DFT results

Within r2SCAN+D3(BJ), V₃Se₄Te₂ in P3m1 (ferromagnetic order) is found to have a calculated VBM–CBM gap of 0.0 eV. Within PBEsol+DMFT, ScRh₄In₃ intermetallic in R3̄m (strained +4.5% in shear between [11̄00] and [0001]) is found to have a calculated VBM–CBM gap of 0.0 eV. Within HSE12s, Ag₂BeGeSe₄ in C2 is found to have a calculated VBM–CBM gap of 1.8 eV. Within HSE06, the barium calcium niobium selenide Ba₂CaNbSe₆ in C2/m is found to have a calculated VBM–CBM gap of 0.0 eV. Within vdW-DF-cx, Hf2Ni12Si7 in P-3 is found to have a calculated VBM–CBM gap of 0.0 eV. Within r2SCAN0, the magnesium lead mercury telluride MgPb₃Hg₂Te₆ in C2 is found to have a calculated VBM–CBM gap of 1.8 eV. In experiments on ScGe2 (Cmcm), the band gap is 0 eV (a metal, no gap). Within LAK, the scandium germanide ScGe₂ in Cmcm is found to have a calculated VBM–CBM gap of 0.0 eV. Within r²SCAN, ordered Mg₀.₂Cd₀.₄Zn₀.₄O in I4̄m2 is found to have a calculated VBM–CBM gap of 0.8 eV.